DFT results

At the PBEsol level, the (110) surface of TmHg in Pm-3m (10.4 Å film) shows a magnetization M of 0.64 μ_B/atom.

According to PBEsol+SOC, Rh9Ta2Pu in P-3m1 has a magnetization M of 0.24 μ_B/atom.

According to PBEsol, Co2Fe (110) in C2/m (thickness t = 3.4 Å) has a magnetization M of 2.18 μ_B/atom.

At the PBEsol+U+SOC level, CrPS4 in C2/m shows a magnetization M of 0.50 μ_B/atom.

According to PBEsol, Co4Fe4Pd3PtNi4 in C2/m has a magnetization M of 1.39 μ_B/atom.

According to r²SCAN, the (100) surface of In2MnTeO8 in Cmmm (9.9 Å film) (remark: doubtful) has a magnetization M of 0.14 μ_B/atom.

At the r²SCAN level, Ni4Fe3Mn3 in P4/mmm shows a magnetization M of 1.97 μ_B/atom.

According to PBEsol, NiPd (11-20) in P3m1 (thickness t = 6.6 Å) has a magnetization M of 0.54 μ_B/atom.

According to r²SCAN, a nanosheet of Pd2FeO6 in P-31m (layer count 2) has a magnetization M of 0.44 μ_B/atom.

At the PBEsol+SOC level, VHfS2Se2 in Cm shows a magnetization M of 0.18 μ_B/atom.

At the PBEsol level, Ru4Co2Ge2Si in Amm2 shows a magnetization M of 0.47 μ_B/atom.

According to PBEsol, ordered MnSi0.5Ge0.5 in P21 has a magnetization M of 0.49 μ_B/atom. When MnSi0.5Ge0.5 (alloy, B20 cubic chiral, P213) is measured, the saturation moment per atom is 0.5 μB (high-field magnetization).